r²SCAN run on InCl3 (indium(III) chloride), two-dimensional crystal finished: electron effective mass m* = 0.84 m0
r²SCAN run on tetragonal zirconium oxysulfide, uniaxially strained by -2% along [110] (remark: without LO-TO splitting) finished: highest Γ-point phonon frequency = 602 1/cm
CHGNet 0.3.0 (machine-learned potential) run on FeSi-type osmium monosilicide in P213 finished: B_0 = 190 GPa
rev-vdW-DF2 run on Mg3PbO4 in I4mm finished: formation energy per atom = -2.34 eV atom⁻¹
r²SCAN run on In3Te2S in I4/mmm finished: N(E) within ~0.2 eV of E_F = 0.419 states/eV per atom
GGA-PBE run on beryllium gallium oxide (BeGa2O4) in P21/m, (001) in-plane biaxial strain of +1.2% finished: a-axis length = 7.932 angstrom, b = 3.077 angstrom, cell parameter along the c axis = 7.797 angstrom, crystal density = 4.282 g/cm^3, average distance from each atom to its closest neighbor = 1.754 angstrom, shortest Ga–neighbor distance in the first coordination shell = 1.827 angstrom
HSEsol run on Sb4Se3Te3 in P-1, (001) in-plane biaxial strain of +2% (remark: doubtful: the step to a band edge, which was taken from another method's bands, may not hold here) finished: calculated E_g = 0.00 eV; vs lab value: unstrained Sb2Se1.5Te1.5 (alloy): optical gap 0.09 eV (optical properties)
LAK run on MgLa2TiO6 in P4/mmm finished: calculated E_g = 2.45 eV
PBE+D3(BJ) run on ZnO (zinc oxide) in P4/nmm finished: volume per atom = 13.5 Å³ per atom; vs lab value: ZnO (P63mc): volume 11.90 Å³/atom (293 K, diffraction)
r²SCAN run on GeSi4C in P3m1, +2% biaxial strain in the (0001) plane finished: N(E) within ~0.2 eV of E_F = 0.081 states/eV per atom
PBE+U run on Eu-Ir-Ga compound Eu2IrGa3 in P63/mmc finished: volume per atom = 20.9 Å³ per atom; vs lab value: volume 20.23 Å³/atom (293 K, diffraction)
r2SCAN+D3(BJ) run on In4Ga4SSe7 in P3m1, (0001) in-plane biaxial strain of -0.75% finished: lattice strain Δd/d_0 of the (0001) planes = 0.469 %
GGA-PBEsol run on Be4TeO7 in F-43m, at 3 gigapascals (remark: without LO-TO splitting) finished: highest Γ-point phonon frequency = 978 1/cm
GGA-PBE run on alpha-quartz silica in P3221, (0001) in-plane biaxial strain of +2% finished: calculated direct band gap = 5.881 eV; vs lab value: unstrained SiO2 (P42/mnm): optical gap 8.75 eV (single crystal, 290 K, optical absorption threshold)
PBE0@PBE run on BiSbSeTe2, two-dimensional crystal finished: calculated direct band gap = 1.939 eV
LAK run on MgPd5P in P4/mmm finished: volume per atom = 16.1 Å³ per atom